| compound | space group | system | method | remark | result | observed |
|---|---|---|---|---|---|---|
| InGa5Al2N8 | C222 | neutral Ga vacancy (site 2 of 3), 32-atom cell | HSE06 hybrid DFT | - | calculated widest band gap in the vicinity of the Fermi level 1.072 eV; calculated highest occupied to lowest unoccupied eigenvalue gap 1.072 eV; total magnetic moment per cell 3 μ_B; largest local spin magnetic moment μ_spin 0.645 μ_B | - |
| ordered GaP0.5As0.5 | Pmc21 | - | HSE06 hybrid DFT | - | E_f -0.5 eV/atom | - |
| ordered Ge1.75Si0.25C | P3m1 | neutral Ge-on-C antisite (site 1 of 4), 36-site supercell, all Δμ = 0 relative to the elemental phases | PET-OMAD-S (machine-learned potential) | - | E_form -0.5 eV | - |
| Nb6CP2 | C2/m | substitutional Ta impurity at the Nb site (14-fold site), on 1 of 18 sublattice sites | HISS | - | density of states within about 0.4 eV of the Fermi energy 0.332 states/eV per atom | - |
| (100) Li4IrO5 surface | I4/m | thickness t = 9.9 Å | r2SCAN meta-GGA | - | average nearest-neighbour interatomic distance 1.887 Å; slab thickness between the outermost nuclei 10.46 Å; shortest interatomic distance d_min 1.793 Å | - |
| Y3InN2 | P63/mmc | Bi substituting for Y (3-fold site), 1 in 18 | AM05 | doubtful: it includes the strain energy of another functional's geometry | substitutional energy 2.5 eV | - |
| InSbSe3 | - | neutral Sb-on-In antisite in a sheet, 35-site supercell | r²SCAN+D4 | - | calculated widest band gap in the vicinity of the Fermi level 1.086 eV; calculated highest occupied to lowest unoccupied eigenvalue gap 1.086 eV | - |
| Rb2PdH2 | I4/mmm | - | HSE06 hybrid DFT | - | calculated electronic band gap 1.8 eV | - |
| SrHOI | P63mc | - | GGA-PBEsol | - | calculated Eg (direct) 3.504 eV | - |
| (110) TaRuCoZn surface | F-43m | thickness t = 4.2 Å | BLYP | - | calculated electronic band gap 0.0 eV | - |
| IrAg2Zn5 | C2/m | substitutional Fe impurity at the Ir site, on 1 of 4 sublattice sites | HSE06 hybrid DFT | - | density of states within about 0.4 eV of the Fermi energy 0.240 states/eV per atom; spin polarisation in the vicinity of the Fermi level 5.58 %; largest local spin magnetic moment μ_spin 3.049 μ_B | - |
| (100) Ni3Cu2Al5 surface | Cmmm | thickness t = 4.1 Å | GGA-PBEsol | - | specific surface energy 1.6 J/m^2 | - |
| C14 Mg2Lu | P63/mmc | - | HSE06 hybrid DFT | - | density of states within about 0.4 eV of the Fermi energy 0.688 states/eV per atom | - |
| beta-B3Si | - | substitutional Bi impurity at the Si site (site 1 of 2), on 1 of 16 sublattice sites | MACE-MPA-0 (machine-learned potential) | - | substitutional energy 1.6 eV | - |
| Sr2Sb2O2S3 | C2/m | neutral Sb self-interstitial, 27-site supercell | GGA-PBEsol | doubtful: the moment doesn't fit the electron count, so bands are partly filled on this k-mesh | calculated widest band gap in the vicinity of the Fermi level 0.268 eV; calculated highest occupied to lowest unoccupied eigenvalue gap 0.000 eV | undoped Sr2Sb2O2S3 (P21/c): band gap = 2.44 eV (powder, diffuse reflectance) |
| FeNbO4 | C2/m | F substituting for O (site 2 of 4), 1 in 24 | HSE06 hybrid DFT | not the ground state | calculated widest band gap in the vicinity of the Fermi level 1.514 eV; calculated highest occupied to lowest unoccupied eigenvalue gap 1.108 eV; total magnetic moment per cell 29 μ_B; largest local spin magnetic moment μ_spin 4.143 μ_B | undoped FeNbO4 (alloy, Pbcn): band gap = 2.08 eV (photoelectrochemical spectral response) |